barium hexaboride (BaB<sub>6</sub>) (R-3m), neutral C interstitial, under +3% of biaxial strain in the (111) plane, 28-atom cell, Ba-rich / DFT-PBEsol / energy of formation: 3.31 eV
SrSi2 (P-3m1) / DFT-PBEsol / formation enthalpy: -0.41 eV/atom; vs experimental value: SrSi2 (I41/amd): formation enthalpy -120.9 kJ/mol (298 K, Knudsen effusion mass spectrometry and weight loss)
ordered WSe<sub>1.5</sub>Te<sub>0.5</sub> (Pmc2<sub>1</sub>), nanosheet, 1 layer / DFT-r2SCAN (remark: doubtful: it includes the strain energy of another functional's geometry) / formation enthalpy: -0.46 eV/atom
VTaNbC<sub>3</sub> (P-1), neutral Nb on the Ta site, 24-atom cell / DFT-PBEsol / mean radial displacement of the defect's first coordination shell (positive outward): 0.009 Å / displacement d<sub>max</sub> of the most displaced host atom: 0.072 Å
CsRbH2 (R-3m) / revTPSS (remark: doubtful: it includes the strain energy of another functional's geometry) / formation enthalpy: -0.23 eV/atom
Pt<sub>3</sub>Ag (Cmmm), neutral Pt vacancy (site 1 of 2), under +0.5% of biaxial strain in the (110) plane, 32-atom cell / DFT-PBEsol / average DOS within approximately ±0.4 eV of the Fermi level: 0.888 states/eV per atom
lead selenide (PbSe) (I4/mmm), neutral Li interstitial, under +1% of biaxial strain in the (001) plane, 32-atom cell, Se-rich / optB88-vdW (remark: doubtful: it includes the strain energy of another functional's geometry) / energy of formation: -0.47 eV
Al<sub>2</sub>NP (R3m), Si substituting for Al (4-fold site), 1 in 26 / PET-MAD-S 1.6 (machine-learned potential) / substitution energy E<sub>sub</sub>: 0.24 eV
CdMgZn<sub>2</sub>O<sub>4</sub> (Pm) / DFT-r2SCAN / direction-averaged hole mass m<sub>h</sub> (harmonic mean): 0.722 m_e
bismuth sulfoiodide (BiSI) (Pnma), (0 1 0) face, 6.2 Å film / DFT-PBE / electron affinity (EA): 4.00 eV; vs experimental value: BiSI (Pnma): electron affinity 4.3 eV (film, nanostructure, UPS ionisation energy minus optical gap)
In<sub>2</sub>GaAlO<sub>6</sub> (R3) / AM05 / direction-averaged hole mass m<sub>h</sub> (harmonic mean): 1.918 m_e / alloy formation enthalpy from the R3 parent compounds In<sub>3</sub>AlO<sub>6</sub> and Ga<sub>3</sub>AlO<sub>6</sub>: 6.568 meV/atom
HfTi<sub>5</sub>N<sub>6</sub> (C2/m) / MACE-MPA-0 (machine-learned potential) / mean atomic volume: 10.0 A^3/atom